[DFT-PBEsol] fergusonite YNbO4 [C2/c]: density = 5.637 g/cm³, mean distance to the nearest neighbour = 1.952 Å, lattice constant a = 6.993 Å, lattice constant b = 10.90 Å, lattice constant c = 5.055 Å, β of the conventional cell = 131.3 ° [expt.: density = 5.57 g/cm³ (β-fergusonite, calculated from cell), a = 7.645, b = 10.999, c = 5.317 Å (structure refinement by Weitzel & Schröcke, on the paper's own axes)]
[PET-OMat-S (machine-learned potential)] monoclinic ordered In0.5Ga0.5N [No. 8], +1.5% uniaxial strain parallel to [100]: volume = 14 Å³ per atom